GGA-PBEsol gives hexagonal LaCo2Ga (P63/mmc) (in the unit cell of LaPd2Ga) a near-E_F spin polarization of -19.93 % and a maximum spin magnetic moment on a single atom of 0.651 μB.
r²SCAN gives trigonal CsSrBiBr6 (P-31c) an effective mass of electrons of 2.48 m0.
PBE0 predicts that orthorhombic Cu2ZnGeTe4 (Ama2) (remark: doubtful: it includes the strain energy of another functional's geometry) has an energy relative to the I-42m ordering of 3.837 meV atom⁻¹.
GGA-PBEsol predicts that cubic ScNi2Cd (Fm-3m) has a density of electronic states g(E) within roughly 0.2 eV on either side of the Fermi level of 0.717 states/eV per atom, a mean Fermi velocity ⟨v_F⟩ of 4.672 10⁵ m/s, a Voigt–Reuss–Hill shear modulus of 36.03 GPa, an E_Hill of 99.00 GPa, an elastic tensor component C11 of 147.7 GPa and an elastic tensor component C12 of 122.3 GPa.
Experimentally, BaWO4 (tetragonal, I41/a) has a density of 6.4 g/cm³. r²SCAN gives orthorhombic barium tungsten oxide (BaWO4) (Cmcm) a theoretical density of 7.496 g/cm^3, an average nearest-neighbour interatomic distance of 2.018 Å, a unit-cell edge length a of 3.965 Å, a length of lattice vector b of 14.48 Å, a cell length c of 5.943 Å and a shortest interatomic distance involving W of 1.812 Å.
r²SCAN gives tetragonal La4PSe3 (I4/mmm) an atomic volume of 28.3 A^3/atom.
r²SCAN predicts that tetragonal YbNi2As2 (I4/mmm) ((100) plane strained biaxially by -1%) (remark: doubtful) has a cell length c of 9.804 Å.
vdW-DF-cx predicts that cubic Pb2ScBiO6 (Fm-3m) has an effective mass of electrons of 0.42 m0.
PET-OMat-S (machine-learned potential) gives trigonal CoPd3Ge2 (P3m1) a ΔE_f of -0.30 eV per atom.
LDA gives trigonal SrCu2CdSb2 (P-3m1) a density of electronic states g(E) within roughly 0.2 eV on either side of the Fermi level of 0.175 states/eV per atom.
HSE06+D3 predicts that rhombohedral SnBiSe3 (R-3) has a theoretical density of 6.286 g/cm^3, an average nearest-neighbour interatomic distance of 2.629 Å, a unit-cell edge length a of 7.021 Å, a cell length c of 20.96 Å and an average of the 4 shortest interatomic distances from the Sn site of 2.588 Å.
r²SCAN+SOC predicts that cubic CrIr3 (Pm-3m) (+1.5% [111] uniaxial strain, lateral dimensions fixed) has a net spin moment of 0.35 Bohr magnetons per atom.
GGA-PBEsol predicts that Y2Ni2CGe2 (C2/m) (at 12 GPa) has an atomic volume of 14.6 A^3/atom.
r²SCAN predicts that tetragonal CoNi2Ga (P4/mmm) has a lowest Γ-point phonon frequency excluding acoustic modes (imaginary reported as negative) of 173.7 cm^-1.
As measured, Sr2NiWO6 (I4/m) has an ordered moment of 1.9 μB (for Ni, give or take 0.2, at 1.5 K, by neutron diffraction, on a powder). GGA-PBEsol predicts that Sr2NiWO6 (I4/m) (+2% uniaxial strain along [001], other dimensions held) has a maximum spin magnetic moment on a single atom of 1.569 μB, an energy difference ΔE with respect to the unstrained lattice of 3.300 meV atom⁻¹ and an applied uniaxial stress (σ > 0 for tension) of 4.623 GPa.
TASK predicts that Sr3Ge2O7 (I4/mmm) (+3% uniaxial strain along [110]) has a calculated bandgap energy of 2.85 eV.
GGA-PBEsol predicts that monoclinic Co3FeNi4 (Cm) has a theoretical density of 9.252 g/cm^3, an average nearest-neighbour interatomic distance of 2.439 Å, a unit-cell edge length a of 16.16 Å, a length of lattice vector b of 2.447 Å, a cell length c of 4.262 Å and a lattice angle β of the conventional cell of 95.38 °.
MACE-MPA-0 (machine-learned potential) gives orthorhombic Sr2Ni2Al (Immm) (remark: without LO-TO splitting) a top zone-centre optical mode of 303 cm^-1.
BEEF-vdW predicts that tetragonal Fe5Zn4Si (P4/mmm) has a calculated bandgap energy of 0.00 eV.
GW (G₀W₀@r²SCAN) predicts that Ge2SeTe (Cm) (-1.5% biaxial strain in the (001) plane) has a calculated minimum vertical band gap of 0.844 eV.
r²SCAN gives La8P2Te4SeS (C2/m) a bulk elastic modulus of 65 GPa.
GGA-PBEsol predicts that orthorhombic ordered Sn0.5Ge0.5 (Amm2) has a density of electronic states g(E) within roughly 0.2 eV on either side of the Fermi level of 0.383 states/eV per atom.
HSE predicts that zinc-blende MgSe (F-43m) (+3.38% shear strain between [001] and [110]) has an average nearest-neighbour interatomic distance of 2.568 Å, a shortest Mg–neighbor distance in the first coordination shell of 2.568 Å and a longest Mg bond length in the first coordination shell of 2.589 Å.
r²SCAN gives rhombohedral MgMn2SiO6 (R3) (remark: not the ground state) an orientationally averaged effective hole mass (harmonic average) of 1.442 m0 and a maximum spin magnetic moment on a single atom of 4.411 μB.
r²SCAN predicts that rocksaline MgWN2 has a ΔE_f of -1.08 eV per atom.
GGA-PBEsol predicts that Mn3AlB4 (Pmmm) (+1% biaxial strain in the (001) plane) has an energy difference ΔE with respect to the unstrained lattice of 2.666 meV atom⁻¹ and an average of the two in-plane principal stresses (tension taken as positive) of 5.215 GPa.
HSE06+D3 gives rhombohedral ZnAs2Te (R3m) ((0001) plane strained biaxially by -0.5%) (remark: doubtful: the result may have an error that comes from the set-up or the analysis) an effective mass of electrons of 0.33 m0.
GGA-PBEsol gives orthorhombic TiCoSi (Pnma) (uniaxial strain ∥ [100]: -1%) a density of electronic states g(E) within roughly 0.4 eV on either side of the Fermi level of 0.770 states/eV per atom, an energy difference ΔE with respect to the unstrained lattice of 1.105 meV atom⁻¹ and an applied uniaxial stress (σ > 0 for tension) of -2.447 GPa.
GGA-PBEsol gives trigonal AlB2N2As (P3m1) an atomic volume of 10.0 A^3/atom.
HSE predicts that pentaerythritol (C5H12O4) has a calculated minimum vertical band gap of 6.984 eV and an orientationally averaged effective hole mass (harmonic average) of 2.741 m0.
GGA-PBEsol predicts that rhombohedral HfNb2WC4 (R3m) has an elastic tensor component C33 of 555.1 GPa, an elastic tensor component C44 of 253.6 GPa, a polycrystalline Poisson's ratio ν (Hill average) of 0.223, a polycrystalline longitudinal elastic wave velocity v_l of 7.373 km s⁻¹, a S-wave velocity of the polycrystalline material of 4.402 km s⁻¹ and a Debye temperature derived from elastic moduli of 651.1 K.
HSE predicts that tetragonal ordered ScTe0.5Se0.5 (P4/mmm) has a ΔE_f of -1.42 eV per atom.